DFT results

[PBEsol+D3] ordered Sr3As1.5P0.5 (space group Cm): electron effective mass = 0.43 m_0
[DFT (PBEsol)] SnHgAg2Te4 (space group I-42m): lowest q = 0 optical phonon frequency ν_opt (minus sign if imaginary) = 24.26 cm^-1
[HSE06 hybrid DFT] R-Nb2O5 (space group C2/m), +5.4% shear strain between [010] and [001]: computed energy band gap = 3.7 eV [experiment: unstrained Nb2O5 (phase not stated): band gap 3.49 eV]
[optB86b-vdW] Sc2S2Se (space group Immm) (remark: doubtful: it includes the strain energy of another functional's geometry): formation energy from the elements = -2.0 eV/atom
[r2SCAN meta-GGA] Fr2AsCl5 (space group I4mm), +1.5% biaxial strain in the (001) plane, other dimensions held: lowest q = 0 optical phonon frequency ν_opt (minus sign if imaginary) = 28.82 cm^-1, mean high-frequency relative permittivity = 2.715, directionally averaged long-wavelength refractive index = 1.648
[DFT (PBEsol)] SnCdCuAgS4 (space group I-4): computed energy band gap = 0.0 eV
[HSE06 hybrid DFT] Pd5Ge (space group C2/m), on the lattice of Ni5Ge: computed energy band gap = 0.0 eV
[PET-OMat-S (machine-learned potential)] InIrFeHf (space group F-43m): isotropic aggregate V_P = 4.453 km s⁻¹, speed of sound (shear waves, polycrystal) = 2.396 km s⁻¹, elastic Debye temperature θ_D = 314.1 K
[HSE03] GaY3Se2 (space group Immm), (001) biaxial strain, ε_∥ = +2%, ε_⊥ = 0: computed energy band gap = 0.0 eV
[DFT (PBEsol)] chalcopyrite In0.5Ga0.5As: computed energy band gap = 0.0 eV [experiment: In0.5Ga0.5As (alloy, F-43m): band gap 0.72 eV (polycrystal, 300 K, direct, n = 5e16 to 2.5e18 cm-3, photoconductivity)]
[MACE-MPA-0 (machine-learned potential)] hexagonal VSi2: mean atomic volume = 13 Å^3/atom [experiment: volume 12.82 Å³/atom (diffraction)]
[r2SCAN meta-GGA] CaZn2Ga2 (space group Fmmm): density of states N(E) averaged over approximately E_F ± 0.4 eV = 0.327 states/eV per atom, maximum zone-centre phonon frequency ω_max of the modelled cell = 238.0 cm^-1
[PET-OMAD-S (machine-learned potential)] ordered Sc0.5Al0.5YN2 (space group P2/m): mean atomic volume = 12 Å^3/atom
[WC] WO3 (space group P-421m), ε_biax = +0.75% in the (001) plane: mean atomic volume = 14 Å^3/atom [experiment: unstrained WO3 (P21/c): volume 13.24 Å³/atom (diffraction)]
[r²SCAN+rVV10+SOC] Pt2ZrS2Te4 (space group P3m1), ε_biax = +2.25% in the (0001) plane: mean atomic volume = 25 Å^3/atom
[MACE-MPA-0 (machine-learned potential)] Pt6YSb (space group P4/mmm) (remark: without LO-TO splitting): highest-frequency Γ mode without LO–TO splitting = 202 cm^-1